Formula & Symmetry & System & Functional & Remark & Result & measured \\
\hline
ordered Cd$_{0.75}$Zn$_{0.25}$Te & P-4m2, no. 115 & - & HSE06 & - & computed maximum gap around the Fermi energy 1.617 eV; computed energy of the lowest unoccupied state relative to the highest occupied state 1.617 eV & - \\
Ga4N3P & Pmn21 & neutral Ga vacancy (site 3 of 3), 32-atom cell & DSH & doubtful & computed maximum gap around the Fermi energy 1.470 eV & - \\
chalcopyrite CdGeP2 & I-42d & Ni substituting for Ge, 1 in 8 & r2SCAN+rVV10 & - & computed maximum gap around the Fermi energy 0.640 eV; computed energy of the lowest unoccupied state relative to the highest occupied state 0.000 eV & undoped CdGeP2 (I-42d): band gap 1.8 eV \\
copper mercury gallium telluride (CuHg$_{2}$GaTe$_{4}$) & I-4, no. 82 & neutral tellurium-on-mercury antisite (site 1 of 2), 32 atoms/cell & HSE06 & - & computed maximum gap around the Fermi energy 0.566 eV; computed energy of the lowest unoccupied state relative to the highest occupied state 0.566 eV & - \\
tantalum tin oxide (Ta$_{2}$SnO$_{6}$) & C2/c, no. 15 & tantalum-site vanadium, 25% V doping & r2SCANh & - & computed maximum gap around the Fermi energy 1.796 eV; computed energy of the lowest unoccupied state relative to the highest occupied state 1.796 eV & - \\
chalcopyrite silver aluminum sulfide & - & aluminum-site scandium, 25% Sc doping & GGA-PBEsol & - & computed maximum gap around the Fermi energy 1.874 eV; computed energy of the lowest unoccupied state relative to the highest occupied state 1.874 eV & undoped AgAlS2 (I-42d): band gap 3.13 eV (single crystal, room-temperature gap) \\
In3AlO6 & P-6m2 & P substituting for O (next to 4 In), 1 in 18 & HSE06 & - & computed maximum gap around the Fermi energy 0.668 eV; net spin magnetic moment per cell 1 μ_B; largest on-site spin moment 0.329 μ_B & - \\
KBiO3 & Pn-3 & neutral O vacancy (2-fold site), 60-atom cell & GGA-PBEsol & - & computed maximum gap around the Fermi energy 0.565 eV; computed energy of the lowest unoccupied state relative to the highest occupied state 0.000 eV & undoped KBiO3 (phase not stated): band gap 2.04 eV \\